Calculated properties

DFT (PBEsol) predicts that Ca16Sn15SiO48 (P-1) has a formation energy per atom of -2.37 eV per atom. r2SCAN meta-GGA predicts that Ho6TlGa2 (Immm) (remark: 4f levels left out) has a calculated band gap Eg of 0.00 eV. the study of a defect in DD-RSH-CAM (on r2SCAN's structures) gives C_i in GaAlP2 (P-4m2) a donor level below the CBM (DD-RSH-CAM) of 1.65 eV, a DD-RSH-CAM acceptor transition level of the defect relative to the valence band maximum of 2.01 eV and a deepest defect level from the nearest band edge (DD-RSH-CAM) of 0.75 eV. r2SCAN meta-GGA gives O_i in Hf6C5 (C2/m) an O–host binding energy for a single guest atom of 5.76 eV, a lattice volume expansion due to a single oxygen interstitial of -2.0 Å³ and a change in total magnetic moment of the cell on adding one O atom of 0.00 μB. r2SCAN+U predicts that Mg3Ni3MnO8 (R-3m) has a magnetic moment of 0.20 μ_B/atom. G0W0 from r2SCAN predicts that Cd2Zn2TeSe3 (C2) (start: r²SCAN) has a minimum direct G0W0 band gap (r2SCAN starting point) of 1.99 eV and an energy of the minimum direct gap above Eg in r²SCAN-based G₀W₀ of 0.00 eV. r2SCAN meta-GGA predicts that FePd2 (P-3m1) has a formation energy per atom of -0.11 eV per atom. HSE06 hybrid DFT predicts that Al27Sb26N (P1) has a magnetic moment of 0.00 μ_B/atom. r2SCAN meta-GGA predicts that AgAs2 (C2/c) has an elastic shear modulus of 23 GPa and a Young's modulus of 60 GPa. r2SCAN meta-GGA gives Mo12GeSi3 (Pmmm) a ρ of 9.25 g/cm3, a formation energy ΔEcp relative to the most competing phases of 0 meV per atom, a cohesive energy per atom of 5.63 eV per atom and a total DOS at the Fermi energy of 0.45 per eV per atom. DFT (PBEsol) predicts that Heusler CuAuZn2 has a magnetic moment of 0.00 μ_B/atom. r2SCAN meta-GGA gives ScAuGe (P6_3mc) a V/N of 18.7 A^3/atom. Experimentally, it has a volume of 18.34 Å³/atom (diffraction). r2SCAN+rVV10 predicts that RbLuZnSe3 (Cmcm) has a V/N of 27.1 A^3/atom. r2SCAN+rVV10 predicts that Ca3CuAg2 (Pnma) has a V/N of 25.6 A^3/atom. HSE06 hybrid DFT predicts that Ag2GeS3 (P212121) has a calculated band gap Eg of 2.04 eV. Measurements on Ag2GeS3 (Cmc21) find a band gap of 1.98 eV (optical absorption edge). r2SCAN+rVV10 predicts that Sr7Bi3O2 (101) (I4/mmm) has a work function φ of 2.77 eV.